Relaxed structures from a DFT study of Fe on Nb's site in LiNbO3 (R3c)

They can include metastable forms and reference structures, such as a clean host or a free molecule. Learned potentials proposed many of the starting structures, and made any amorphous part.

A periodic cell (FeLi16Nb15O48, charge +2, net moment 3 μB), relaxed in DD-RSH-CAM with forces of up to 0.16 eV/Å left:
80
Lattice="-5.1376 -8.8986 0 -10.2753 0 0 -5.1376 -2.9662 -9.2559" pbc="T T T"
Li -10.292 -3.009 -9.251
Li -7.744 -7.415 -9.243
Nb -12.973 -10.223 -8.682
Nb -10.268 -5.938 -8.568
Nb -17.989 -10.373 -8.531
Nb -15.4 -5.92 -8.521
O -14.465 -10.632 -7.675
O -9.364 -10.561 -7.698
O -17.376 -8.846 -7.656
O -14.377 -7.215 -7.658
O -9.229 -7.194 -7.674
O -11.888 -6.239 -7.683
O -14.751 -4.404 -7.678
O -9.731 -4.412 -7.659
O -12.199 -8.958 -7.605
O -6.735 -6.133 -7.63
O -6.817 -2.913 -7.572
O -11.879 -2.771 -7.637
Li -10.205 -8.807 -7.091
Li -12.757 -4.564 -7.106
Li -7.895 -4.542 -6.98
Li -15.425 -8.879 -6.905
Fe -5.067 -2.956 -6.526
Nb -12.844 -7.427 -6.212
Nb -7.68 -7.427 -6.231
Nb -10.293 -2.947 -6.224
O -16.019 -10.331 -5.354
O -8.743 -8.671 -5.354
O -8.257 -5.851 -5.364
O -8.677 -3.239 -5.36
O -10.996 -10.439 -5.307
O -13.869 -8.707 -5.35
O -16.355 -7.66 -5.337
O -11.21 -7.706 -5.337
O -13.409 -5.902 -5.34
O -11.365 -4.224 -5.35
O -13.778 -3.061 -5.263
O -6.004 -4.299 -5.249
Li -10.242 -5.925 -4.735
Li -7.705 -10.281 -4.577
Li -15.334 -5.965 -4.596
Li -7.77 -1.534 -4.605
Nb -15.4 -8.902 -3.916
Nb -10.255 -8.832 -3.871
Nb -12.8 -4.474 -3.87
Nb -7.762 -4.481 -3.872
O -4.192 -4.677 -3.084
O -7.083 -2.941 -3.08
O -4.119 -1.302 -3.082
O -6.755 -9.167 -3.042
O -11.87 -9.118 -3.008
O -14.824 -7.378 -3.026
O -9.621 -7.363 -2.984
O -11.83 -5.798 -2.982
O -6.739 -5.751 -2.986
O -9.372 -4.674 -3.019
O -12.213 -2.979 -2.974
O -9.241 -1.286 -3.045
Li -7.649 -7.45 -2.384
Li -12.893 -7.461 -2.278
Li -5.131 -2.962 -2.339
Li -10.252 -2.918 -2.285
Nb -10.368 -5.906 -1.604
Nb -5.149 -5.94 -1.598
Nb -7.691 -1.477 -1.621
Nb -2.564 -1.483 -1.595
O -13.424 -8.848 -0.741
O -8.312 -8.848 -0.723
O -11.272 -7.215 -0.682
O -6.15 -7.249 -0.696
O -13.8 -6.168 -0.732
O -8.647 -6.094 -0.678
O -10.902 -4.41 -0.696
O -5.748 -4.424 -0.726
O -8.732 -2.751 -0.741
O -3.588 -2.763 -0.722
O -11.23 -1.685 -0.694
O -6.088 -1.738 -0.722
Li -15.333 -8.89 -0.242
Li -7.697 -4.306 -0.033

A periodic cell (FeLi16Nb15O48, charge +1, net moment 4 μB), relaxed in DD-RSH-CAM with forces of up to 0.19 eV/Å left:
80
Lattice="-5.1376 -8.8986 0 -10.2753 0 0 -5.1376 -2.9662 -9.2559" pbc="T T T"
Nb -10.269 -5.926 -8.567
Nb -17.991 -10.363 -8.532
Nb -12.848 -10.397 -8.536
Nb -15.393 -5.92 -8.528
O -14.483 -10.631 -7.658
O -9.353 -10.544 -7.683
O -17.368 -8.844 -7.653
O -14.385 -7.226 -7.658
O -9.227 -7.19 -7.675
O -11.879 -6.214 -7.675
O -14.721 -4.419 -7.68
O -9.707 -4.402 -7.669
O -6.743 -2.833 -7.695
O -12.213 -8.906 -7.64
O -6.73 -6.116 -7.628
O -11.884 -2.772 -7.636
Li -10.206 -8.775 -7.077
Li -12.773 -4.548 -7.071
Li -7.817 -4.418 -7.039
Li -15.409 -8.901 -6.944
Fe -5.139 -2.962 -6.568
Nb -12.855 -7.44 -6.233
Nb -7.683 -7.407 -6.228
Nb -10.293 -2.943 -6.229
O -13.872 -8.714 -5.355
O -8.737 -8.663 -5.358
O -11.214 -7.734 -5.354
O -13.411 -5.91 -5.351
O -11.365 -4.231 -5.359
O -8.688 -3.236 -5.351
O -10.994 -10.438 -5.282
O -16.033 -10.335 -5.35
O -16.357 -7.648 -5.338
O -8.269 -5.853 -5.349
O -6.048 -4.316 -5.294
O -13.821 -3.071 -5.276
Li -7.722 -10.305 -4.608
Li -15.327 -5.949 -4.604
Li -10.275 -5.93 -4.645
Li -7.756 -1.538 -4.591
Nb -15.411 -8.896 -3.914
Nb -10.262 -8.838 -3.877
Nb -12.79 -4.492 -3.875
Nb -7.769 -4.478 -3.869
O -4.201 -4.681 -3.092
O -7.077 -2.935 -3.094
O -4.126 -1.305 -3.09
O -6.758 -9.153 -3.041
O -11.875 -9.116 -3.005
O -14.812 -7.376 -3.036
O -9.64 -7.355 -3.002
O -11.826 -5.784 -3.005
O -6.737 -5.739 -2.994
O -9.377 -4.675 -3.003
O -12.217 -2.97 -2.996
O -9.251 -1.285 -3.042
Li -12.855 -7.428 -2.276
Li -7.683 -7.424 -2.275
Li -5.127 -2.97 -2.345
Li -10.281 -2.942 -2.279
Nb -5.146 -5.929 -1.607
Nb -7.705 -1.473 -1.605
Nb -2.566 -1.484 -1.608
Nb -10.278 -5.927 -1.539
O -13.46 -8.864 -0.727
O -8.323 -8.859 -0.745
O -11.292 -7.228 -0.69
O -6.15 -7.221 -0.724
O -13.793 -6.16 -0.732
O -8.656 -6.162 -0.687
O -10.895 -4.413 -0.681
O -5.739 -4.411 -0.73
O -8.719 -2.776 -0.741
O -3.591 -2.766 -0.735
O -11.225 -1.717 -0.722
O -6.093 -1.721 -0.718
Li -15.416 -8.886 -0.156
Li -7.694 -4.434 -0.003
Li -2.58 -4.434 -0.005
Li -5.139 -0.003 -0.002

A periodic cell (FeLi16Nb15O48, net moment 3 μB), relaxed in DD-RSH-CAM with forces of up to 0.28 eV/Å left:
80
Lattice="-5.1376 -8.8986 0 -10.2753 0 0 -5.1376 -2.9662 -9.2559" pbc="T T T"
Li -17.97 -7.42 -9.243
Nb -10.259 -5.921 -8.557
Nb -18.017 -10.376 -8.541
Nb -12.852 -10.396 -8.545
Nb -15.406 -5.938 -8.535
O -14.487 -10.62 -7.669
O -9.346 -10.6 -7.679
O -17.381 -8.857 -7.661
O -14.387 -7.24 -7.661
O -9.251 -7.218 -7.681
O -11.883 -6.212 -7.676
O -6.749 -6.175 -7.656
O -14.756 -4.443 -7.667
O -9.684 -4.418 -7.652
O -11.859 -2.776 -7.671
O -6.741 -2.827 -7.72
O -12.212 -8.908 -7.634
Li -12.801 -4.545 -7.05
Li -10.202 -8.849 -7.045
Li -15.435 -8.895 -6.949
Li -7.722 -4.458 -6.913
Fe -5.235 -3.056 -6.461
Nb -12.852 -7.435 -6.232
Nb -7.714 -7.422 -6.225
Nb -10.307 -2.93 -6.243
O -16.041 -10.322 -5.356
O -13.878 -8.707 -5.352
O -8.753 -8.714 -5.368
O -13.424 -5.904 -5.365
O -8.336 -5.91 -5.361
O -11.391 -4.21 -5.379
O -11.038 -10.394 -5.297
O -16.373 -7.65 -5.337
O -11.225 -7.736 -5.346
O -6.22 -4.256 -5.323
O -8.726 -3.203 -5.33
O -13.824 -3.099 -5.274
Li -5.128 -5.837 -4.661
Li -7.737 -10.308 -4.593
Li -10.197 -5.878 -4.564
Li -7.795 -1.511 -4.576
Nb -7.616 -4.435 -3.966
Nb -15.412 -8.876 -3.908
Nb -10.262 -8.846 -3.877
Nb -12.781 -4.486 -3.881
O -9.319 -4.724 -3.054
O -4.174 -4.673 -3.078
O -4.135 -1.322 -3.09
O -11.873 -9.106 -2.995
O -6.765 -9.142 -3.041
O -14.793 -7.379 -3.027
O -9.611 -7.384 -3.007
O -11.801 -5.781 -3.038
O -6.674 -5.739 -3.024
O -12.208 -2.959 -3.002
O -7.104 -2.901 -3.035
O -9.258 -1.275 -3.042
Li -7.675 -7.399 -2.289
Li -10.224 -2.994 -2.325
Li -5.131 -2.968 -2.337
Li -12.816 -7.421 -2.248
Nb -10.225 -5.898 -1.599
Nb -5.143 -5.931 -1.613
Nb -7.702 -1.48 -1.6
Nb -2.557 -1.479 -1.601
O -8.331 -8.859 -0.75
O -13.455 -8.849 -0.731
O -11.266 -7.187 -0.732
O -6.145 -7.218 -0.728
O -13.788 -6.156 -0.731
O -8.621 -6.15 -0.698
O -10.873 -4.391 -0.725
O -5.737 -4.408 -0.738
O -8.716 -2.766 -0.724
O -3.581 -2.765 -0.727
O -11.23 -1.704 -0.707
O -6.091 -1.712 -0.706
Li -15.408 -8.893 -0.05
Li -10.3 -8.869 -0.013
Li -7.679 -4.442 -0.006

A periodic cell (FeLi16Nb15O48, charge -2, net moment 5 μB), relaxed in DD-RSH-CAM with forces of up to 0.23 eV/Å left:
80
Lattice="-5.1376 -8.8986 0 -10.2753 0 0 -5.1376 -2.9662 -9.2559" pbc="T T T"
Li -5.146 -2.962 -9.137
Nb -17.993 -10.377 -8.539
Nb -12.842 -10.389 -8.539
Nb -15.402 -5.924 -8.539
Nb -10.274 -5.931 -8.521
O -14.481 -10.606 -7.673
O -9.306 -10.602 -7.667
O -17.353 -8.856 -7.67
O -12.24 -8.854 -7.673
O -14.407 -7.24 -7.667
O -6.765 -6.179 -7.679
O -11.898 -6.148 -7.654
O -14.805 -4.438 -7.665
O -11.822 -2.769 -7.672
O -6.716 -2.757 -7.669
O -9.285 -7.234 -7.649
O -9.644 -4.424 -7.65
Li -15.413 -8.902 -6.98
Li -10.306 -9.001 -6.914
Li -12.915 -4.367 -6.911
Li -7.596 -4.43 -6.925
Fe -5.138 -2.964 -6.253
Nb -12.847 -7.408 -6.226
Nb -7.711 -7.419 -6.227
Nb -10.271 -2.966 -6.227
O -8.334 -5.918 -5.357
O -11.261 -4.26 -5.356
O -16.037 -10.345 -5.348
O -10.872 -10.276 -5.318
O -13.853 -8.717 -5.348
O -8.679 -8.718 -5.34
O -16.358 -7.636 -5.34
O -11.239 -7.622 -5.348
O -13.488 -5.923 -5.34
O -6.217 -4.277 -5.318
O -13.739 -3.243 -5.316
O -8.665 -3.155 -5.332
Li -12.789 -10.386 -4.707
Li -5.156 -5.879 -4.698
Li -12.874 -1.521 -4.704
Li -10.274 -5.931 -4.588
Nb -10.311 -8.991 -3.963
Nb -12.905 -4.37 -3.963
Nb -7.608 -4.431 -3.965
Nb -15.412 -8.897 -3.914
O -9.684 -7.397 -3.076
O -11.836 -5.712 -3.074
O -9.305 -4.697 -3.078
O -11.919 -9.13 -3.01
O -6.757 -9.118 -3.028
O -14.788 -7.393 -3.023
O -6.689 -5.755 -3.008
O -4.202 -4.677 -3.009
O -12.22 -2.916 -3.008
O -7.083 -2.927 -3.002
O -9.285 -1.295 -3.022
O -4.133 -1.305 -3.004
Li -12.797 -7.368 -2.356
Li -7.769 -7.401 -2.354
Li -10.252 -3.032 -2.362
Li -5.136 -2.969 -2.317
Nb -10.277 -5.932 -1.689
Nb -5.146 -5.936 -1.597
Nb -7.709 -1.473 -1.597
Nb -2.563 -1.484 -1.596
O -11.302 -7.211 -0.762
O -8.659 -6.183 -0.756
O -10.868 -4.407 -0.762
O -13.465 -8.871 -0.704
O -8.331 -8.865 -0.723
O -6.138 -7.227 -0.707
O -13.792 -6.152 -0.716
O -5.754 -4.417 -0.711
O -8.713 -2.78 -0.722
O -3.577 -2.775 -0.711
O -11.232 -1.699 -0.697
O -6.092 -1.708 -0.703
Li -10.293 -8.852 -0.04
Li -12.794 -4.452 -0.037
Li -7.732 -4.482 -0.043

A periodic cell (FeLi16Nb15O48, charge -3, net moment 4 μB), relaxed in DD-RSH-CAM with forces of up to 0.16 eV/Å left:
80
Lattice="-5.1376 -8.8986 0 -10.2753 0 0 -5.1376 -2.9662 -9.2559" pbc="T T T"
Li -5.138 -2.97 -9.114
Nb -17.968 -10.356 -8.558
Nb -15.4 -5.955 -8.556
Nb -12.852 -10.382 -8.546
Nb -10.274 -5.932 -8.521
O -14.486 -10.602 -7.668
O -9.288 -10.527 -7.743
O -12.231 -8.857 -7.662
O -17.335 -8.84 -7.671
O -14.403 -7.264 -7.668
O -9.286 -7.236 -7.651
O -6.767 -6.174 -7.671
O -11.9 -6.149 -7.657
O -14.749 -4.491 -7.742
O -9.644 -4.424 -7.652
O -11.821 -2.767 -7.666
O -6.748 -2.771 -7.715
Li -15.414 -8.906 -6.984
Li -10.306 -9.023 -6.904
Li -7.564 -4.428 -6.916
Li -12.929 -4.349 -6.906
Fe -5.11 -2.956 -6.305
Nb -12.844 -7.403 -6.222
Nb -7.719 -7.415 -6.224
Nb -10.272 -2.975 -6.224
O -11.237 -4.276 -5.353
O -16.036 -10.346 -5.345
O -10.937 -10.172 -5.268
O -13.852 -8.714 -5.342
O -8.683 -8.727 -5.347
O -16.362 -7.639 -5.334
O -11.243 -7.575 -5.338
O -13.502 -5.919 -5.345
O -8.368 -5.939 -5.349
O -6.28 -4.376 -5.273
O -13.652 -3.244 -5.288
O -8.663 -3.151 -5.333
Li -12.797 -10.388 -4.693
Li -5.16 -5.885 -4.684
Li -12.873 -1.524 -4.697
Li -10.277 -5.932 -4.557
Nb -10.335 -9.007 -3.967
Nb -12.913 -4.354 -3.963
Nb -7.584 -4.437 -3.967
Nb -15.413 -8.898 -3.915
O -9.679 -7.371 -3.065
O -11.838 -5.721 -3.07
O -9.332 -4.702 -3.069
O -11.927 -9.108 -2.971
O -6.758 -9.118 -3.028
O -14.792 -7.391 -3.026
O -6.704 -5.769 -2.971
O -4.221 -4.669 -3.019
O -12.21 -2.92 -2.986
O -7.072 -2.914 -3.009
O -9.286 -1.294 -3.023
O -4.132 -1.316 -3.009
Li -12.784 -7.355 -2.343
Li -7.793 -7.4 -2.342
Li -10.247 -3.058 -2.35
Li -5.14 -2.967 -2.32
Nb -10.266 -5.932 -1.731
Nb -5.147 -5.935 -1.597
Nb -7.708 -1.474 -1.597
Nb -2.566 -1.484 -1.597
O -11.301 -7.207 -0.768
O -8.658 -6.186 -0.753
O -10.867 -4.408 -0.77
O -13.467 -8.881 -0.703
O -8.341 -8.864 -0.737
O -6.123 -7.229 -0.702
O -13.779 -6.135 -0.747
O -5.754 -4.416 -0.704
O -8.706 -2.799 -0.749
O -3.581 -2.774 -0.706
O -11.241 -1.692 -0.699
O -6.091 -1.713 -0.696
Li -10.301 -8.833 -0.039
Li -12.769 -4.455 -0.042
Li -7.738 -4.497 -0.044

A periodic cell (FeLi16Nb15O48, charge -4, net moment 3 μB), relaxed in DD-RSH-CAM with forces of up to 0.17 eV/Å left:
80
Lattice="-5.1376 -8.8986 0 -10.2753 0 0 -5.1376 -2.9662 -9.2559" pbc="T T T"
Li -5.127 -2.956 -9.109
Nb -12.828 -10.425 -8.592
Nb -17.966 -10.348 -8.555
Nb -15.404 -5.953 -8.556
Nb -10.254 -5.979 -8.588
O -14.489 -10.6 -7.654
O -9.291 -10.522 -7.743
O -17.324 -8.842 -7.664
O -14.422 -7.261 -7.664
O -9.272 -7.247 -7.652
O -6.77 -6.167 -7.669
O -14.74 -4.489 -7.744
O -11.84 -2.768 -7.661
O -6.737 -2.791 -7.701
O -12.272 -8.87 -7.614
O -11.908 -6.148 -7.642
O -9.684 -4.428 -7.614
Li -15.39 -8.921 -6.988
Li -10.328 -9.04 -6.913
Li -12.915 -4.363 -6.924
Li -7.584 -4.439 -6.915
Nb -12.794 -7.392 -6.282
Nb -10.231 -2.991 -6.275
Fe -5.122 -2.959 -6.306
Nb -7.731 -7.416 -6.221
O -16.031 -10.34 -5.341
O -10.947 -10.172 -5.265
O -13.866 -8.655 -5.293
O -8.681 -8.734 -5.342
O -16.376 -7.625 -5.33
O -11.226 -7.572 -5.335
O -13.495 -5.896 -5.338
O -8.382 -5.94 -5.347
O -6.277 -4.397 -5.272
O -11.245 -4.228 -5.309
O -13.676 -3.221 -5.285
O -8.645 -3.151 -5.332
Li -12.804 -10.364 -4.711
Li -15.426 -5.909 -4.705
Li -12.847 -1.535 -4.706
Li -10.279 -5.911 -4.552
Nb -10.341 -9.004 -3.964
Nb -15.388 -8.938 -3.976
Nb -12.915 -4.392 -4.026
Nb -7.583 -4.429 -3.962
O -9.675 -7.371 -3.061
O -11.836 -5.73 -3.061
O -9.335 -4.697 -3.071
O -11.933 -9.097 -2.97
O -6.768 -9.125 -3.018
O -14.843 -7.409 -2.975
O -6.728 -5.764 -2.959
O -4.23 -4.668 -3.004
O -12.254 -2.934 -2.955
O -7.057 -2.915 -3.006
O -9.275 -1.311 -3.027
O -4.154 -1.308 -3.002
Li -10.272 -3.071 -2.364
Li -12.797 -7.36 -2.347
Li -7.78 -7.414 -2.338
Li -5.116 -2.976 -2.311
Nb -10.272 -5.934 -1.728
Nb -5.103 -5.943 -1.656
Nb -2.516 -1.476 -1.659
Nb -7.718 -1.475 -1.595
O -11.296 -7.217 -0.76
O -10.877 -4.406 -0.769
O -13.479 -8.884 -0.701
O -8.336 -8.848 -0.727
O -8.675 -6.168 -0.747
O -13.76 -6.136 -0.747
O -5.749 -4.397 -0.686
O -8.699 -2.809 -0.747
O -3.592 -2.72 -0.669
O -11.222 -1.694 -0.702
O -6.105 -1.694 -0.696
O -6.143 -7.169 -0.64
Li -7.709 -4.515 -0.051
Li -12.776 -4.431 -0.061
Li -10.275 -8.851 -0.042

A periodic cell (FeLi16Nb15O48, charge -5, net moment 4 μB), relaxed in DD-RSH-CAM with forces of up to 0.17 eV/Å left:
80
Lattice="-5.1376 -8.8986 0 -10.2753 0 0 -5.1376 -2.9662 -9.2559" pbc="T T T"
Li -5.133 -2.949 -9.113
Nb -12.813 -10.448 -8.627
Nb -17.969 -10.343 -8.551
Nb -10.237 -5.997 -8.626
Nb -15.409 -5.949 -8.554
O -14.495 -10.613 -7.651
O -9.296 -10.514 -7.739
O -17.316 -8.846 -7.654
O -14.439 -7.263 -7.661
O -9.26 -7.259 -7.651
O -6.773 -6.16 -7.663
O -14.733 -4.491 -7.739
O -11.858 -2.771 -7.656
O -6.727 -2.802 -7.695
O -12.287 -8.875 -7.592
O -11.914 -6.16 -7.649
O -9.707 -4.439 -7.579
Li -15.379 -8.937 -6.991
Li -10.345 -9.038 -6.922
Li -12.9 -4.388 -6.932
Li -7.594 -4.435 -6.911
Nb -12.768 -7.396 -6.318
Nb -10.204 -2.99 -6.313
Fe -5.132 -2.958 -6.307
Nb -7.74 -7.414 -6.218
O -13.485 -5.876 -5.357
O -16.029 -10.324 -5.344
O -10.957 -10.172 -5.259
O -8.678 -8.738 -5.334
O -13.866 -8.63 -5.271
O -16.383 -7.609 -5.326
O -11.212 -7.571 -5.331
O -8.392 -5.941 -5.342
O -6.273 -4.41 -5.266
O -11.258 -4.194 -5.273
O -13.7 -3.193 -5.273
O -8.632 -3.155 -5.327
Li -12.816 -10.354 -4.717
Li -15.403 -5.912 -4.715
Li -12.826 -1.535 -4.704
Li -10.291 -5.895 -4.552
Nb -12.901 -4.405 -4.078
Nb -15.377 -8.956 -4.015
Nb -10.348 -8.999 -3.963
Nb -7.583 -4.426 -3.958
O -9.67 -7.372 -3.053
O -9.337 -4.691 -3.068
O -11.936 -9.087 -2.965
O -6.776 -9.135 -3.018
O -14.863 -7.415 -2.951
O -11.83 -5.739 -3.049
O -4.234 -4.686 -3.007
O -7.046 -2.917 -3.001
O -9.264 -1.32 -3.028
O -4.171 -1.303 -2.993
O -6.751 -5.765 -2.948
O -12.276 -2.942 -2.932
Li -12.81 -7.355 -2.351
Li -10.291 -3.07 -2.38
Li -7.773 -7.43 -2.33
Li -5.098 -2.996 -2.316
Nb -10.28 -5.935 -1.726
Nb -5.079 -5.946 -1.693
Nb -2.491 -1.476 -1.696
Nb -7.726 -1.474 -1.592
O -10.886 -4.406 -0.763
O -13.489 -8.886 -0.696
O -8.334 -8.831 -0.728
O -11.292 -7.224 -0.749
O -8.684 -6.152 -0.74
O -13.746 -6.14 -0.742
O -5.747 -4.388 -0.693
O -8.694 -2.816 -0.741
O -11.208 -1.698 -0.7
O -6.113 -1.679 -0.691
O -6.147 -7.15 -0.619
O -3.599 -2.696 -0.642
Li -7.686 -4.523 -0.051
Li -12.788 -4.418 -0.071
Li -10.255 -8.855 -0.046

A periodic cell (FeLi16Nb15O48, charge +1, net moment 2 μB), relaxed in DD-RSH-CAM with forces of up to 0.13 eV/Å left:
80
Lattice="-5.1376 -8.8986 0 -10.2753 0 0 -5.1376 -2.9662 -9.2559" pbc="T T T"
Nb -10.278 -5.932 -8.566
Nb -17.993 -10.364 -8.533
Nb -12.85 -10.399 -8.535
Nb -15.394 -5.93 -8.539
O -14.482 -10.634 -7.658
O -9.359 -10.544 -7.697
O -17.376 -8.841 -7.655
O -14.384 -7.228 -7.658
O -9.231 -7.179 -7.666
O -11.885 -6.218 -7.674
O -14.733 -4.414 -7.702
O -9.714 -4.4 -7.673
O -6.737 -2.836 -7.695
O -12.209 -8.913 -7.633
O -6.732 -6.121 -7.638
O -11.895 -2.766 -7.622
Li -10.207 -8.799 -7.052
Li -7.835 -4.448 -7.073
Li -15.411 -8.9 -6.952
Li -12.806 -4.551 -7.023
Fe -5.137 -2.963 -6.565
Nb -12.857 -7.443 -6.236
Nb -7.679 -7.408 -6.231
Nb -10.293 -2.944 -6.23
O -8.732 -8.657 -5.353
O -11.21 -7.724 -5.352
O -13.407 -5.91 -5.356
O -8.261 -5.844 -5.356
O -11.356 -4.239 -5.356
O -10.985 -10.413 -5.289
O -16.031 -10.337 -5.344
O -13.863 -8.72 -5.349
O -16.349 -7.644 -5.343
O -6.036 -4.311 -5.286
O -8.69 -3.233 -5.346
O -13.795 -3.089 -5.302
Li -10.284 -5.939 -4.682
Li -7.713 -10.295 -4.58
Li -15.337 -5.966 -4.593
Li -7.767 -1.526 -4.597
Nb -15.412 -8.896 -3.915
Nb -10.264 -8.834 -3.872
Nb -12.792 -4.487 -3.874
Nb -7.769 -4.474 -3.874
O -4.2 -4.668 -3.097
O -7.082 -2.928 -3.092
O -4.13 -1.303 -3.088
O -11.879 -9.106 -3.004
O -6.761 -9.146 -3.046
O -14.813 -7.366 -3.044
O -9.632 -7.352 -3
O -11.83 -5.781 -2.999
O -6.732 -5.735 -2.999
O -9.369 -4.667 -3
O -12.217 -2.957 -3.007
O -9.252 -1.282 -3.039
Li -12.87 -7.434 -2.286
Li -7.675 -7.43 -2.287
Li -5.137 -2.966 -2.347
Li -10.278 -2.93 -2.288
Nb -5.149 -5.934 -1.601
Nb -7.704 -1.473 -1.603
Nb -2.566 -1.489 -1.602
Nb -10.277 -5.932 -1.543
O -13.447 -8.857 -0.725
O -8.321 -8.864 -0.74
O -11.278 -7.229 -0.683
O -6.155 -7.218 -0.726
O -13.796 -6.156 -0.736
O -8.654 -6.157 -0.678
O -10.895 -4.414 -0.684
O -5.743 -4.408 -0.731
O -8.715 -2.773 -0.742
O -3.587 -2.77 -0.731
O -11.226 -1.724 -0.726
O -6.086 -1.722 -0.727
Li -15.407 -8.901 -0.087
Li -7.694 -4.447 -0.007
Li -2.577 -4.432 -0.008
Li -5.134 -0.014 -0.007

A periodic cell (FeLi16Nb15O48, charge +2, net moment 1 μB), relaxed in DD-RSH-CAM with forces of up to 0.16 eV/Å left:
80
Lattice="-5.1376 -8.8986 0 -10.2753 0 0 -5.1376 -2.9662 -9.2559" pbc="T T T"
Li -12.819 -7.392 -9.239
Li -7.736 -7.375 -9.248
Nb -17.785 -10.338 -8.688
Nb -10.285 -5.934 -8.564
Nb -12.838 -10.397 -8.52
Nb -15.396 -5.928 -8.524
O -14.48 -10.643 -7.665
O -17.374 -8.856 -7.667
O -9.228 -7.169 -7.66
O -11.893 -6.217 -7.676
O -14.739 -4.412 -7.689
O -9.726 -4.392 -7.678
O -6.714 -2.822 -7.679
O -9.374 -10.44 -7.575
O -12.219 -8.902 -7.626
O -14.39 -7.227 -7.645
O -6.738 -6.122 -7.631
O -11.925 -2.751 -7.615
Li -12.79 -4.543 -7.096
Li -7.837 -4.461 -7.102
Li -10.26 -8.707 -6.983
Li -15.387 -8.901 -6.905
Fe -5.176 -3.027 -6.516
Nb -12.866 -7.432 -6.227
Nb -7.692 -7.404 -6.217
Nb -10.289 -2.954 -6.218
O -8.74 -8.673 -5.362
O -11.215 -7.715 -5.352
O -11.359 -4.236 -5.352
O -11.001 -10.422 -5.266
O -16.018 -10.334 -5.348
O -13.871 -8.709 -5.346
O -16.358 -7.655 -5.341
O -13.423 -5.897 -5.346
O -8.263 -5.852 -5.339
O -6.05 -4.339 -5.262
O -8.686 -3.236 -5.338
O -13.822 -3.055 -5.301
Li -10.289 -5.95 -4.717
Li -7.719 -10.303 -4.614
Li -15.322 -5.981 -4.58
Li -7.787 -1.537 -4.614
Nb -15.419 -8.898 -3.91
Nb -10.276 -8.836 -3.871
Nb -12.801 -4.495 -3.874
Nb -7.749 -4.468 -3.872
O -4.206 -4.686 -3.079
O -7.082 -2.932 -3.084
O -4.141 -1.306 -3.087
O -6.762 -9.151 -3.038
O -11.881 -9.095 -2.985
O -14.818 -7.368 -3.037
O -9.63 -7.35 -3.008
O -11.836 -5.778 -2.989
O -6.744 -5.732 -2.975
O -9.378 -4.658 -2.989
O -12.233 -2.958 -3.012
O -9.251 -1.274 -3.027
Li -12.883 -7.423 -2.406
Li -7.686 -7.455 -2.289
Li -5.132 -2.977 -2.342
Li -10.29 -2.906 -2.293
Nb -10.211 -5.866 -1.601
Nb -5.145 -5.937 -1.592
Nb -7.71 -1.464 -1.591
Nb -2.579 -1.5 -1.616
O -13.479 -8.855 -0.69
O -8.304 -8.865 -0.739
O -11.238 -7.256 -0.694
O -6.13 -7.236 -0.701
O -13.79 -6.178 -0.71
O -8.644 -6.156 -0.692
O -10.89 -4.436 -0.679
O -5.739 -4.418 -0.72
O -8.716 -2.769 -0.733
O -3.599 -2.768 -0.728
O -11.229 -1.747 -0.74
O -6.096 -1.717 -0.716
Li -15.468 -8.985 -0.277
Li -5.032 -0.066 -0.025

A periodic cell (FeLi16Nb15O48, charge +2, net moment 3 μB), relaxed in DD-RSH-CAM with forces of up to 0.24 eV/Å left:
80
Lattice="-5.1376 -8.8986 0 -10.2753 0 0 -5.1376 -2.9662 -9.2559" pbc="T T T"
Li -12.794 -7.384 -9.253
Li -10.273 -2.992 -9.233
Nb -15.48 -6.123 -8.682
Nb -10.265 -5.921 -8.567
Nb -18.001 -10.367 -8.522
Nb -12.837 -10.396 -8.526
O -14.471 -10.636 -7.65
O -9.357 -10.559 -7.67
O -17.382 -8.832 -7.663
O -14.398 -7.22 -7.668
O -9.209 -7.182 -7.681
O -11.869 -6.235 -7.668
O -9.71 -4.398 -7.667
O -6.706 -2.83 -7.699
O -12.21 -8.907 -7.632
O -6.697 -6.087 -7.614
O -14.596 -4.462 -7.593
O -11.87 -2.762 -7.633
Li -10.215 -8.773 -7.098
Li -7.821 -4.435 -7.054
Li -12.659 -4.572 -7.009
Li -15.422 -8.916 -6.896
Fe -5.152 -2.918 -6.53
Nb -12.848 -7.436 -6.221
Nb -7.697 -7.412 -6.214
Nb -10.282 -2.935 -6.227
O -13.871 -8.711 -5.351
O -13.412 -5.895 -5.364
O -11.363 -4.227 -5.364
O -16.021 -10.331 -5.346
O -8.744 -8.658 -5.341
O -16.359 -7.661 -5.342
O -11.218 -7.723 -5.337
O -8.268 -5.848 -5.348
O -6.014 -4.294 -5.316
O -8.676 -3.236 -5.345
O -13.817 -3.044 -5.259
O -11.016 -10.405 -5.247
Li -10.272 -5.918 -4.742
Li -7.716 -10.295 -4.589
Li -15.349 -5.954 -4.598
Li -7.806 -1.529 -4.6
Nb -15.41 -8.887 -3.913
Nb -10.281 -8.851 -3.864
Nb -12.788 -4.478 -3.868
Nb -7.771 -4.459 -3.874
O -4.199 -4.669 -3.085
O -7.091 -2.92 -3.075
O -4.132 -1.293 -3.076
O -6.752 -9.153 -3.029
O -11.874 -9.092 -2.969
O -14.813 -7.367 -3.038
O -9.618 -7.351 -2.987
O -11.827 -5.778 -3.01
O -6.716 -5.725 -3.021
O -9.359 -4.657 -2.988
O -12.204 -2.96 -2.985
O -9.245 -1.277 -3.04
Li -10.266 -2.911 -2.386
Li -12.899 -7.421 -2.279
Li -7.637 -7.436 -2.297
Li -5.14 -2.968 -2.347
Nb -10.252 -6.023 -1.603
Nb -5.153 -5.91 -1.621
Nb -7.713 -1.478 -1.592
Nb -2.558 -1.484 -1.593
O -13.481 -8.875 -0.699
O -8.317 -8.865 -0.735
O -11.289 -7.236 -0.694
O -6.181 -7.201 -0.746
O -13.809 -6.18 -0.738
O -8.679 -6.153 -0.671
O -10.946 -4.445 -0.696
O -5.736 -4.399 -0.73
O -8.734 -2.774 -0.719
O -3.584 -2.767 -0.728
O -11.207 -1.701 -0.689
O -6.1 -1.721 -0.708
Li -5.21 -8.816 -0.277
Li -2.688 -4.507 -0.015
